First-principles data

DFT-PBE predicts that ZnTe (F-43m) has a volume of 29.3 Å³ per atom. In experiments on it, the volume is 28.08 Å³/atom (diffraction).
DFT-PBE gives tetragonal YC2 (I4/mmm) (at 6 gigapascals) a volume of 13.3 Å³ per atom. In experiments on YC2 (I4/mmm) at ambient pressure, the volume is 13.95 Å³/atom (diffraction).
DFT-PBEsol predicts that the yttrium lutetium vanadium oxide YLuV2O8 (I-4m2) has a volume of 12.9 Å³ per atom.
CHGNet 0.3.0 (machine-learned potential) predicts that hexagonal ZnS (-3% equibiaxial strain in (0001)) has a volume of 19.6 Å³ per atom. When unstrained ZnS (P63mc) is measured, the volume is 19.81 Å³/atom (diffraction).
DFT-PBEsol predicts that the magnesium cadmium sulfide MgCd2S3 (I-4m2) has a volume of 24.0 Å³ per atom.
DFT-PBEsol predicts that Ag2Au (R-3m) has a volume of 16.7 Å³ per atom.
DFT (LDA) predicts that fcc Pt (-1.2% equibiaxial strain in (001)) has a volume of 14.7 Å³ per atom. In the lab, unstrained Pt (Fm-3m) shows a volume of 15.08 Å³/atom (diffraction).
PET-MAD-S 1.6 (machine-learned potential) predicts that LaAuGe (P63mc) (-0.75% biaxial strain in the (0001) plane) (remark: doubtful) has a volume of 23.7 Å³ per atom. In the lab, unstrained LaAuGe (P63mc) shows a volume of 23.45 Å³/atom (diffraction).